Simulation summary

| formula | space group | case | method | remark | result | experiment |
|---|---|---|---|---|---|---|
| ordered Ba0.5Ca0.5SnO3 | I-42m | - | DFT-r2SCAN | doubtful | harmonic mean of the directional hole effective masses 1.593 m₀ | - |
| HfNbC2 | P4/mmm | +1.6% biaxial strain in the (100) plane | WC | - | DOS within ~0.2 eV of EF 0.315 states/eV per atom; ⟨vF⟩ 6.806 10⁵ m/s | - |
| ZrI4 | P-43m | -2% biaxial strain in the (001) plane | DFT (LDA) | - | volume per atom 41 A^3/atom | - |
| ScNbO4 | P-4m2 | - | DFT-PBE | - | formation enthalpy -2.9 eV atom⁻¹ | - |
| IrIn6Si2O8 | Fm-3m | -1.2% biaxial strain in the (001) plane | DFT-PBE | - | mass density 6.836 g/cm^3; avg. NN distance rNN 1.986 Å; distance from indium to the closest atom in its first coordination shell 2.392 Å; maximum first-shell bond length around indium 2.548 Å; ε⊥ (normal to the (001) plane) 1.569 % | - |
| Ta3VN4O4 | Cm | on the lattice of Ta3NbN4O4 | DFT-r2SCAN | doubtful | electron band mass 2.07 m₀ | - |
| LiPd2Pb | Fm-3m | on the lattice of LiPd2Ge | PET-OMAD-S (machine-learned potential) | - | second-order elastic constant C11 252.1 GPa; second-order elastic constant C12 281.9 GPa; second-order elastic constant C44 70.42 GPa | - |
| Sr3CoV2O9 | P-3m1 | - | PBE+U | - | largest local spin magnetic moment μ_spin 2.690 Bohr magnetons | - |
| Li4Cl3Br | C2/m | -1.2% biaxial strain in the (010) plane | DFT-PBE | - | electron band mass 0.40 m₀ | - |
| ordered Si0.125Ge0.875 | Amm2 | +2% uniaxial strain along [010], other dimensions held | Tersoff (force field) | without LO-TO splitting | highest-frequency Γ mode without LO–TO splitting 408 cm⁻¹ | - |
| hexagonal BN | - | +0.75% biaxial strain in the (0001) plane | r2SCAN+rVV10 | - | volume per atom 9 A^3/atom | unstrained BN (P63/mmc): volume 9.04 Å³/atom (diffraction) |
| Al2NP | P3m1 | at 3 GPa | PET-OMAD-S (machine-learned potential) | - | volume per atom 15 A^3/atom | - |